Task: estimate the DFT-LDA result for Cr1 Cu1 Te2 in P-4m2 (under uniaxial strain of +2% in the [100] direction, other dimensions fixed).
Answer: average DOS within approximately ±0.2 eV of the Fermi level 0.494 states/eV per atom, spin polarization ratio near the Fermi energy 99.54 % and largest local spin magnetic moment μ_spin 3.562 Bohr magnetons

Task: estimate the GGA-PBEsol result for Ba3 O9 Ti1 Zr2 in P4/mmm.
Answer: average volume per atom 14 Å³/atom

Task: estimate the PBE+D3(BJ) result for ordered AlTe0.5Se0.5 in R3m.
Answer: crystal density 3.952 g/cm^3, average nearest-neighbor distance 2.548 angstrom, unit-cell edge length a 3.902 angstrom, unit cell dimension c 49.81 angstrom and ⟨d⟩ from the Al site to its 4 NNs 2.565 angstrom

Q: What does EAM (force field) give for Co7 Fe8 Ni1 in P4/mmm (biaxial ε∥ = -0.5%, (001) plane)?
A: The average volume per atom is 11 Å³/atom.

Task: estimate the GGA-PBEsol result for LaMnSi in P4/nmm (spins alternating (001) planes).
Answer: unit-cell edge length a 3.979 angstrom, unit cell dimension c 7.511 angstrom, crystal density 6.197 g/cm^3 and average nearest-neighbor distance 2.598 angstrom
Experiment gives LaMnSi (P4/nmm) a = 4.181 Å.

Q: What does GGA-PBE give for ordered Sn0.5Ge0.5S in R-3m (remark: without LO-TO splitting)?
A: The highest optical phonon frequency at Γ is 226 1/cm.

Task: estimate the optB88-vdW result for N2 Nb1 Zr1 in I4_1/amd.
Answer: D(EF) 0.432 states/eV per atom

Q: What does GGA-PBEsol give for Nb1 O4 Sb1 in Cmmm (at p = 4 GPa)?
A: The unit-cell edge length a is 6.969 angstrom, the b lattice parameter is 7.052 angstrom, the unit cell dimension c is 3.166 angstrom, the crystal density is 5.948 g/cm^3, the average nearest-neighbor distance is 2.016 angstrom and the distance from niobium to the closest atom in its first coordination shell is 1.937 angstrom.
In experiments on Nb1 O4 Sb1 (stibiocolumbite, Pna21) at ambient pressure, the density is 5.68 g/cm³ (calculated from unit cell, X-ray).

Q: What does GGA-PBEsol give for L12 CuPt3 (applied [110]–[001] shear of +3.6%)?
A: The average DOS within approximately ±0.2 eV of the Fermi level is 0.811 states/eV per atom, the avg. Fermi velocity vF is 4.015 10⁵ m/s, the E_strain is 7.204 meV per atom and the τ is 4.449 GPa.

Task: estimate the DFT-LDA result for Ca1 Cl4 Cs2 in I4/mmm.
Answer: E_f -2.6 eV atom⁻¹

Q: What does PBE+U give for Bi1 Co1 O4 in Imma?
A: The largest local spin magnetic moment μ_spin is 0.000 Bohr magnetons.

Q: What does GGA-PBE give for Be8 V1 Zn4 in I4/mmm?
A: The calculated band gap on the k-point mesh, which may exceed the true gap (0 if below 0.1 eV) is 0.00 eV.

Task: estimate the GGA-PBEsol result for Al2 Y1 in Fd-3m (biaxial ε∥ = +0.5%, (001) plane).
Answer: average DOS within approximately ±0.2 eV of the Fermi level 0.595 states/eV per atom, E_strain 0.536 meV per atom and direction-averaged in-plane stress σip (positive for tension) 1.002 GPa

Q: What does GGA-PBE give for HfZr2TiN4 in Pmm2?
A: The average volume per atom is 11 Å³/atom.

Task: estimate the PET-OMAD-S+D3(BJ) (machine-learned potential) result for rutile GeO2 in P42/mnm.
Answer: G_VRH 122.1 GPa, E_VRH 312.2 GPa, elastic modulus C11 278.1 GPa, elastic modulus C12 206.4 GPa, elastic modulus C13 165.8 GPa and elastic modulus C33 541.2 GPa
As measured, it has a shear modulus of 150.8 GPa (rutile structure, 298 K, isotropic average), a Young's modulus of 378 GPa (tetragonal), a C11 of 337.2 GPa (rutile structure, 298 K), a C12 of 188.2 GPa (rutile structure, 298 K), a C13 of 187.4 GPa (rutile structure, 298 K) and a C33 of 599.4 GPa (single crystal, ultrasonics).

Task: estimate the PW91 result for Ca1 Cu3 Zn2 in Cmmm (ε_[100] = -3%, uniaxial) (remark: doubtful: the k-mesh, or the interpolation on it, may be too coarse).
Answer: average DOS within approximately ±0.2 eV of the Fermi level 0.464 states/eV per atom